formula  symmetry  case  functional  volume [Å3/atom]  experimental value
B2 CoFe  -  -  PBEsol  11.1  volume = 11.66 Å³/atom (diffraction)
orthorhombic CoHfSi2  Pmma  -  PBE  15.0  -
hexagonal AgO2Y  P6_3/mmc  -  PET-OMat-S (machine-learned potential)  16.8  -
monoclinic FeO3Si  C2/c  (001)-layered antiferromagnetic order  PBEsol  11.0  FeO3Si (Pbca): volume = 10.94 Å³/atom (diffraction)
orthorhombic Bi4CdGa4Pt  C222  at a pressure of 4.5 GPa  PBE  24.6  -
orthorhombic PtSi2Ti  Pmn2_1  -  PET-MAD-S 1.6 (machine-learned potential)  14.3  -
monoclinic Cd2O8SSe  Pm  biaxial ε_∥ = +2%, (001) plane  PBE  14.1  -
33R-CSi  -  uniaxial [11-20] strain of -3%  MEAM (force field)  10.2  unstrained CSi (P3m1): volume = 10.34 Å³/atom (diffraction)
tetragonal GeHfO4  P-4m2  -  MACE-MPA-0 (machine-learned potential)  10.8  GeHfO4 (I41/a): volume = 10.34 Å³/atom (diffraction)
HfZrTiN3  Imm2  -0.75% uniaxial strain along [100]  PBEsol  10.9  -
monoclinic Al2AsGa2P3  Pm  -  PBEsol  20.9  -
tetragonal AlCuTi2  P4/mmm  biaxial ε_∥ = +0.5%, (001) plane  PET-OMAD-S (machine-learned potential)  14.8  -
tetragonal AlNaSi  P4/nmm  uniaxial [001] strain of +0.75%  PET-MAD-S 1.6 (machine-learned potential)  20.7  unstrained AlNaSi (P4/nmm): volume = 21.03 Å³/atom (diffraction)
cubic BiErPt  F-43m  -  MACE-MPA-0 (machine-learned potential)  24.9  -
monoclinic KNaO3Ti  C2/c  uniaxial [010] strain of -3%  PBEsol  14.0  -
orthorhombic K2O3Sn  Pnma  biaxial ε_∥ = +1.5%, (100) plane  PBEsol  17.7  unstrained K2O3Sn (Pnma): volume = 17.66 Å³/atom (diffraction)